Simulation summary

At the ωB97M-V//ωB97X-D3(BJ) level, the dissociation of gaseous AlCl2(SH)⁻ into AlCl2 and SH⁻ (remark: not checked against measurements) shows a ΔE_diss(0 K) of 2.80 eV. According to DFT (r2SCAN), an O atom (bonded to 3 In; 2.88 Å from the defect) at interstitial H (charge -1; as H on metal; nearest metals Zn at 1.7 Å, In at 1.9 Å, Zn at 3.2 Å, Ga at 3.3 Å and Ga at 3.3 Å) in amorphous In-Ga-Zn oxide (In:Ga:Zn = 1:1:2) (remark: such values missed their lab check; a learned potential made the glass; usually not the lowest form at this charge) has an oxygen-17 quadrupolar coupling C_Q of 6.12 MHz and an electric field gradient asymmetry parameter of 0.19. According to RPBE, titanium displaced off-center from the silicon lattice site in orthorhombic ZrSi2 (zirconium disilicide) (Cmcm, No. 63) (the 4c Si site whose nearest neighbor is Si at 2.39 Å) (remark: not checked against measurements) has a relative formation energy of Ti (most stable site = 0) under extreme Zr-rich conditions, at which a native defect forms at no energy cost of 0.00 eV, a relative formation energy of Ti (most stable site = 0) under extreme Si-rich conditions, at which a native defect forms at no energy cost of 4.04 eV and a ΔE_f relative to the most stable Ti site (midpoint chemical potentials) of 1.82 eV. At the r2SCAN + T-matrix and Boltzmann transport level, a Fe_Zn center in B4 zinc oxide (charge +1, 5 unpaired electrons, no free-carrier scattering, 1e20 defects/cm³) (remark: this method missed its lab check on dopants that give free carriers; leaves out scattering by the defect's spin or reorientation; the longest shear waves are probably too slow) shows an average mass-only phonon-defect scattering rate at 0.5 THz of 0.00026 ns⁻¹ and an average mass-only phonon-defect scattering rate at 1 THz of 0.0039 ns⁻¹. According to B2GP-PLYP-D3(BJ)//ωB97X-D3(BJ), the gas-phase dissociative electron attachment e⁻ + SOF4 → SOF3 + F⁻ (remark: not checked against measurements) has an E_th (thermochemical, 0 K) of 0.22 eV. According to PBE0-D3(BJ)//ωB97X-D3(BJ), gaseous Mo(CO)(PMe3) (name: carbonyl(trimethylphosphine)molybdenum) (remark: not checked against measurements) has a vertical ionization energy of 5.98 eV, an adiabatic ionization potential of 5.52 eV and a vertical electron affinity (VEA) of 0.50 eV. At the LDA on r2SCAN+rVV10 geometries level, N(O) substitutional point defect at the 180° domain wall with (010) wall plane in FE orthorhombic Pca2_1 ZrO2 (with the tetragonal pattern reversed and the polar layers in register, which is locally Pbca, charge -1, defect at (0.25, 0.75, 0.25) of the non-polar parent's cell, 3-fold O site, one defect per 54 Å² of wall) (remark: not checked against measurements; uncorrected for its images' field, which can attract the wall) shows an E_bind (defect–wall, positive when attractive) of 0.043 eV and an unsigned energy difference of the defect between the two domains of 0.001 eV. According to transition-state theory on CCSD(T)//PBE0-D3(BJ), the gas-phase reaction Ti(NMe2)3(OiPr) → Ti(NMe2)3(OH) + propene (remark: not checked against measurements) has a log10[k∞(200 °C)/s⁻¹] of -16.5, a log10[k∞(300 °C)/s⁻¹] of -11.2 and a log10[k∞(400 °C)/s⁻¹] of -7.5. At the r2SCAN+rVV10 level, the reaction Hf(OiPr)4 → Hf(OiPr)3* + OiPr* (Hf(OiPr)4 = tetraisopropoxohafnium) at a full inhibitor layer of butanethiol (bound by BuSH → C4H9* + S* + ½ H2; 2.7 per nm²) on pristine W(110) (1.48 nm² cell) (remark: not checked against measurements; an unconfirmed saddle; the inhibitors move aside, over an unknown barrier) shows a transition-state energy relative to the separated reactants of 0.20 eV, an E_a from the adsorbed state of 1.19 eV and an inhibitor-induced shift in transition-state energy (inhibited minus uninhibited surface, each at its best site) of 3.68 eV. According to B3LYP-D4/C-PCM, the aqueous cleavage of the Ti-O bond of Ti(OH)2F-OTi(OH)3 (a cluster model of TiO2) by water (3 further explicit waters, in pure water, hydrolysis) (remark: this method missed its lab check; the metal has fewer neighbors than in many solids, so may react far more easily than its film; the metal may hold too few waters; ωB97M-V's barriers on metals are below measured ones; forms with a further bridge, which can be much lower, were left out) has a Gibbs free energy increase at 25 °C between the two points that define the ωB97M-V barrier of 46.5 kJ mol⁻¹. At the r2SCAN+rVV10 level, SiH3 on α-quartz SiO2(0001) with 9.7 geminal silanols per nm² (coverage 0.70 per nm², intact) (remark: this method missed its lab check) shows an adsorbate binding energy E_b (more negative = stronger binding) of -0.20 eV. At the DFT (PBEsol) level, cobalt cluster containing 2 atoms, supported on titanium(0001) (lowest form found, unreacted with the surface) (remark: the same calculation in r2SCAN+rVV10 missed its lab check; includes a change of the slab's own moment; the program warned about an electronic state; the slab's magnetism may be an artefact; its magnetic state differs between methods) shows an energy released per atom when isolated adatoms aggregate into the cluster (positive if exothermic) of -0.02 eV, a detachment energy of one atom to an isolated adatom of -0.03 eV, an excess energy per atom relative to the bulk metal of 0.06 eV and a cohesive energy per atom of the adsorbed cluster, including its bonding to the surface, vs. free atoms (positive = bound) of 5.76 eV. At the LAK on r2SCAN geometries level, a Ga atom (bonded to 4 O at 1.82 to 1.86 Å) in non-crystalline In–Ga–Zn oxide with [In]:[Ga]:[Zn] = 1:1:4 (defect-free, quenched sample 1) (remark: such values missed their lab check; a learned potential made the glass) shows a ⁷¹Ga quadrupole coupling constant (C_Q) of -12.0 MHz. According to DFT (r2SCAN), an In atom (with a share of the trapped electrons; neighbours O at 2.08, 2.13, 2.23 and 2.52 Å; nearest metal Ga at 2.69 Å; 1.69 Å from the defect) at an O vacancy (charge 0; the missing O was bonded to 1 In, 1 Ga and 1 Zn; nearest metals Ga at 1.5 Å, In at 1.7 Å, Zn at 2.3 Å, In at 3.2 Å and Zn at 3.4 Å) in non-crystalline In–Ga–Zn oxide with [In]:[Ga]:[Zn] = 4:2:3 (remark: not checked against measurements; a learned potential made the glass; with the core hole its sign may differ) has an initial-state ΔBE(In 1s) vs. the In mean in the defect-free film of 0.40 eV and an initial-state ΔBE(In 1s) vs. the same atom without the defect of 0.60 eV. At the HSE06 ΔSCF on r2SCAN+rVV10 geometries level, a surface Si atom (bonded to H, Si and Ge, and to C of the adsorbate; level with the adsorbate-free surface's top heavy atom) beside reacted AlEt3 (split into C4H10Al (on Ge) and C2H5 (on Si)) on Si0.5Ge0.5(100)-(2×1), with one H on each dimer atom (coverage 0.82 per nm²) (remark: its lab check passed, but had no case like this; one random arrangement of the alloy; other products may be lower) shows a Si 2p3/2 core ionization energy (relative to the vacuum level of the surface with no adsorbate, calibrated using one experimental peak) of 104.50 eV and a silicon 2p3/2 core-electron binding energy shift (ΔCEBE) from the same level in the substrate of 0.50 eV. According to DFT (r2SCAN), brittle cleavage parallel to the (100) crystallographic plane of cubic Pt (platinum) (Fm-3m, No. 225) (cut between atomic planes 1.97 Å apart) (remark: a lower, probably false magnetic state was set aside) has an unrelaxed separation energy at an opening displacement of 0.15 Å of 0.137 J/m^2, an unrelaxed separation energy at an opening displacement of 0.3 Å of 0.464 J/m^2, an unrelaxed separation energy at an opening displacement of 0.45 Å of 0.886 J/m^2, an unrelaxed separation energy at an opening displacement of 0.54 Å of 1.155 J/m^2, an unrelaxed separation energy at an opening displacement of 0.6 Å of 1.336 J/m^2 and an unrelaxed separation energy at an opening displacement of 0.8 Å of 1.912 J/m^2. At the r2SCAN+rVV10//rev-vdW-DF2 level, the reaction 31 Ni(CH2CHCH2)Cp(g) + 12 SiCl4(g) + 55 H2(g) → Ni31Si12(s) + 31 CpH(g) + 31 CH3CHCH2(g) + 48 HCl(g) (remark: this method missed its lab check, putting depositions too far uphill) shows a reaction energy from total electronic energies of -12.85 eV, a ΔG_rxn (200 °C, each gas at 1 bar) of -23.88 eV, a ΔG_rxn (300 °C, each gas at 1 bar) of -27.22 eV and a ΔG_rxn (400 °C, each gas at 1 bar) of -30.32 eV. According to DFT (PBEsol), a 5-atom Ru cluster on bare tetragonal W2N(001), of the β-Mo2N type (lowest form found, unreacted with the surface) (remark: the same calculation in r2SCAN+rVV10 missed its lab check; a larger cell may hold a lower, longer shape; rests on an intact structure that is metastable against reacting with the surface; the surface is metastable, as it has a lower form) has an energy released per atom when isolated adatoms aggregate into the cluster (positive if exothermic) of 0.31 eV, a detachment energy of one atom to an isolated adatom of 0.71 eV, an excess energy per atom relative to the bulk metal of 0.84 eV, a cohesive energy per atom of the adsorbed cluster, including its bonding to the surface, vs. free atoms (positive = bound) of 6.92 eV and a reaction energy for dissociation into adsorbed fragments of 3 and 2 atoms of 1.52 eV. At the DFT (PBEsol) level, the band of the bend of GeH bonded to Ge and two Si (2 modes per cell) at the reacting site after the step SiH2Cl2(g) → SiHCl2* + H* (at the two atoms of one dimer (bare Ge and bare Ge)) on Si(001)-2×1 surface without adsorbates (2.4 nm² cell) (remark: not checked against measurements; the product may have lower forms) shows an out-of-plane IR intensity per cell of 0.0 km/mol. According to r2SCAN+rVV10 on rescaled r2SCAN geometries, nitrogen trapped by the titanium vacancy in tetragonal TiAl (titanium aluminide) (P4/mmm, No. 123) (N next to 2 Al and 3 Ti, including the vacancy's formation, N taken from N2 gas, removed Ti referred to the pure element) (remark: not checked against measurements; run without spin, though r2SCAN would give the crystal moments; a site further from the vacancy may bind it more) has a solution energy E_sol excluding zero-point energy of -0.33 eV and an energy of solution corrected for zero-point vibrations using r2SCAN frequencies of -0.31 eV. At the DFT (PBEsol) level, a Ti_i center in orthorhombic Si2N2O (disilicon dinitride oxide) (Cmc2_1, No. 36) (in the lowest form on its migration path) (remark: a rival form or path lies close; not checked against measurements) shows an Ω_rel for q = +2 with E_F at the valence-band maximum of -8.7 Å^3 and a V_rel (q = +2, E_F = CBM) of 12.0 Å^3. At the r2SCAN with semicore states level, an In atom (bonded to 5 O at 2.08 to 2.28 Å) in non-crystalline In–Ga–Zn oxide with [In]:[Ga]:[Zn] = 1:2:1 (defect-free, quenched sample 1) (remark: such values missed their lab check, which had only other elements; a learned potential made the glass) shows a quadrupole coupling constant C_Q of ¹¹⁵In of 241 MHz. According to DFT (r2SCAN), tetragonal MoSi2 (molybdenum disilicide) (I4/mmm, No. 139) (C11b structure, in biaxial tension in (110), equal strains in the plane, free along its normal) (remark: not checked against measurements; in r2SCAN an instability sets in before the peak) has a theoretical biaxial strength at the first true-stress peak of 34.6 GPa, a biaxial engineering strain at peak stress of 14 % and a ratio of theoretical strength to biaxial modulus (σ_th/M) of 0.060. At the r2SCAN-D4//ωB97X-D3(BJ) level, cleavage of the BFI–F bond in gas-phase BF2I (remark: not checked against measurements) shows a ΔE_diss(0 K) of 6.93 eV. According to transition-state theory with Eckart tunneling on PBE0-D3(BJ)//ωB97X-D3(BJ), the exchange reaction In(CH3)3(g) + SiCl4(g) → In(CH3)2Cl(g) + SiCl3CH3(g) (remark: not checked against measurements) has a decadic logarithm of the reaction rate constant in cm³ per molecule per second at 100 °C in the high-pressure limit of -28.7, a decadic logarithm of the reaction rate constant in cm³ per molecule per second at 200 °C in the high-pressure limit of -25.9, a decadic logarithm of the reaction rate constant in cm³ per molecule per second at 300 °C in the high-pressure limit of -24.0 and a decadic logarithm of the reaction rate constant in cm³ per molecule per second at 400 °C in the high-pressure limit of -22.7. At the DFT (r2SCAN) level, an O atom (of a hydroxyl; neighbours In at 2.20 Å (which has 6 O), In at 2.22 Å (6 O), In at 2.22 Å (6 O); H at 0.982 Å; 0.98 Å from the defect) at interstitial H (charge +1; as a hydroxyl; nearest metals Zn at 2.4 Å, Zn at 2.4 Å, In at 2.7 Å, In at 2.7 Å and In at 2.7 Å) in amorphous InGaZnO4 of low density (5.24 g/cm³) (remark: not checked against measurements; a learned potential made the glass; without the cell's charged background, about 0.2 eV higher per unit of positive charge; with the core hole its sign may differ) shows an initial-state ΔBE(O 1s) vs. the O mean in the defect-free film of 0.76 eV and an initial-state ΔBE(O 1s) vs. the same atom without the defect of 1.44 eV. At the rev-vdW-DF2 level, the reaction Co(CO)3(NO)(g) → Co(s) + C(s) + 2 CO2(g) + 1/2 N2(g) (remark: this method missed its lab check, putting depositions too far uphill) shows a reaction energy from total electronic energies of -2.81 eV, a ΔG_rxn (200 °C, each gas at 1 bar) of -3.46 eV, a ΔG_rxn (300 °C, each gas at 1 bar) of -3.59 eV and a ΔG_rxn (400 °C, each gas at 1 bar) of -3.72 eV. At the ωB97X-D3(BJ) level, gaseous SiH2(CH2)(CH3) shows a permanent dipole moment of 0.81 D. At the r2SCAN ΔSCF on r2SCAN+rVV10 geometries level, a W atom (in F4W; bonded to 4 F, and to 2 N of the surface) of reacted WF6 (split into F4W (on Al and N) and 2 × F (on Al)) on bare AlN(10-10) surface (coverage 1.08 per nm²) (remark: its lab check passed, but had no case like this; its calibration, in a metal, may not carry over; other products may be lower; less sure, as electrons probably drifted into a level that the hole pulls down; less sure for a transition metal in a compound) shows a W 4f7/2 core ionization energy (relative to the vacuum level of the surface with no adsorbate, calibrated using one experimental peak) of 40.08 eV. As measured, YSb (Fm-3m) has a = 6.165 Å (diffraction). At the DFT (PBEsol) level, rock-salt YSb (Fm-3m) (remark: without dispersion, so weakly bound layers or chains may lie too far apart) shows a lattice parameter a of 6.117 Å. According to r2SCAN+rVV10, one Ta atom on free-standing single-layer 1H-MoS2 with a lone substitutional Nb on one Mo position (remark: not checked against measurements; assumes that the spin changes freely; a lower state that displaces an atom of the sheet isn't counted) has a through-sheet diffusion barrier from the deepest site of 2.20 eV. According to HSE06 (partly with r2SCAN force constants) + T-matrix, a Fe_B center in cubic boron arsenide (charge +1) (remark: not checked against measurements; from a small supercell, whose images affect the defect strongly) has a resonant frequency of phonon–defect scattering of 3.5 THz.